We ran PBEsol+SOC on La6As2PSb3 [C2/m] and found that its computed band gap is 0.00 eV.

We ran DFT-PBEsol on ScAgCuIn intermetallic [#216] ((001) plane strained biaxially by -2%) and found that its computed band gap is 0.00 eV.

We ran ωB97X on InSc3O6 (indium scandium oxide) [#148] and found that its computed band gap is 10.73 eV.

We ran MS-B86bl on SnGe7C4 [#156] ([11-20] axis strained uniaxially by +1%) and found that its computed band gap is 0.00 eV.

When Rb5AgSOTe [#99] is calculated with GW (G₀W₀@HSE06), the computed band gap is 3.33 eV.

When TaW2Mo intermetallic [#44] is calculated with optPBE-vdW, the computed band gap is 0.00 eV.

We ran HISS+SOC on In3GaSeS3 [Pm] (-3% biaxial strain in the (001) plane) and found that its computed band gap is 2.83 eV.

We ran r²SCAN+SOC on PtRhB2 [F222] and found that its computed band gap is 0.00 eV.

When BaPdO3 [P63mc] is calculated with QSGW, the computed band gap is 4.06 eV.

We ran DFT-HSE06 on CsRbV2N4 (cesium rubidium vanadium nitride) [#216] and found that its computed band gap is 1.30 eV.

When In4C3 (indium carbide) [#166] is calculated with DFT (LDA), the computed band gap is 0.00 eV.

We ran DFT-r2SCAN on In3Ga3P4Sb2 [#156] and found that its computed band gap is 0.00 eV.

We ran HSEsol on HfSnPtSe6 (hafnium tin platinum selenide) [#146] ((0001) plane strained biaxially by -1.2%) and found that its computed band gap is 1.38 eV.

We ran DFT-HSE06 on Ti3Ni3GeSi2 [#189] (in the unit cell of Ti3Pd3GeSi2) and found that its computed band gap is 0.00 eV.

When CaIn2PbBr6 (calcium indium lead bromide) [#146] is calculated with DFT-HSE06, the computed band gap is 3.80 eV.

When Mg2CdZnO4 (magnesium cadmium zinc oxide) [#121] ((001) plane strained biaxially by +0.8%) is calculated with rev-vdW-DF2, the computed band gap is 1.40 eV.

We ran HSE12 on V2MoO8 (vanadium molybdenum oxide) [#35] (under uniaxial strain of -2.25% in the [010] direction, other dimensions fixed) and found that its computed band gap is 2.68 eV.

We ran DFT (LDA) on L11 PtPd [#166] and found that its computed band gap is 0.00 eV.

When YC3O6H3 [#160] is calculated with DFT-HSE06, the computed band gap is 5.87 eV.

When zinc blende cadmium(II) selenide [#216] is calculated with DFT-HSE06, the computed band gap is 1.49 eV. As measured, it has a band gap of 1.7 eV (zincblende, 300 K).

We ran DFT-HSE06 on rhombohedral sodium azide (initialized in the R3m phase) and found that its computed band gap is 5.45 eV.

We ran DFT-HSE06 on Nb2Pt intermetallic [#140] (in the unit cell of Nb2Co) and found that its computed band gap is 0.00 eV. As measured, unstrained Nb2Pt (P42/mnm) has a band gap of 0 eV (a metal, no gap).

We ran DFT-PBEsol on Hf2V2CN3 [#25] and found that its computed band gap is 0.00 eV.

When Mg2CdZnSe2S2 [Cm] is calculated with DFT-HSE06, the computed band gap is 2.78 eV.

We ran DSH on strontium metavanadate (SrV2O6) [#12] and found that its computed band gap is 5.22 eV.

When AgHf2Ti [P4/mmm] is calculated with DFT (LDA), the computed band gap is 0.00 eV.

When Rb2GaH5 [I4mm] is calculated with DFT-HSE06, the computed band gap is 2.52 eV.

We ran vdW-DF-C09 on Cd4STe3 [#31] and found that its computed band gap is 0.76 eV.

When NaLi3Sr2Te4 (sodium lithium strontium telluride) [#8] is calculated with DFT (LDA), the computed band gap is 2.57 eV.

We ran SCAN+rVV10 on silver orthothiophosphate (Ag3PS4) [#31] and found that its computed band gap is 1.44 eV. As measured, it has a band gap of 2.43 eV (powder, diffuse reflectance).

When SrIrCuZn intermetallic [#160] (under uniaxial strain of -1.5% in the [1-100] direction, other dimensions fixed) is calculated with DFT-HSE06, the computed band gap is 0.00 eV.

When Na3Au3H4F2 [#8] is calculated with DFT-HSE06, the computed band gap is 2.90 eV.